Computed values

With r2SCAN, we obtain for rutile-type silicon(IV) oxide (-1.2% uniaxial strain along [110]) a volume per atom of 8 Å3/atom. As measured, unstrained SiO2 (P42/mnm) has a volume of 7.75 Å³/atom (diffraction). With EAM (force field), we obtain for hexagonal Mg2Ni (remark: doubtful: it relaxed to a cell whose proportions differ from the given one's by over 8%) a volume per atom of 19 Å3/atom. In the lab, Mg2Ni (P6222) shows a volume of 17.25 Å³/atom (diffraction). Calculations on HfNbSi2C4 (P3m1) (+1.5% uniaxial strain along [0001]) with optB88-vdW yield a volume per atom of 13 Å3/atom. Calculations on Lu4Ti3O12 (lutetium titanium oxide) (R-3) (at 16 GPa) with rev-vdW-DF2 yield a volume per atom of 10 Å3/atom.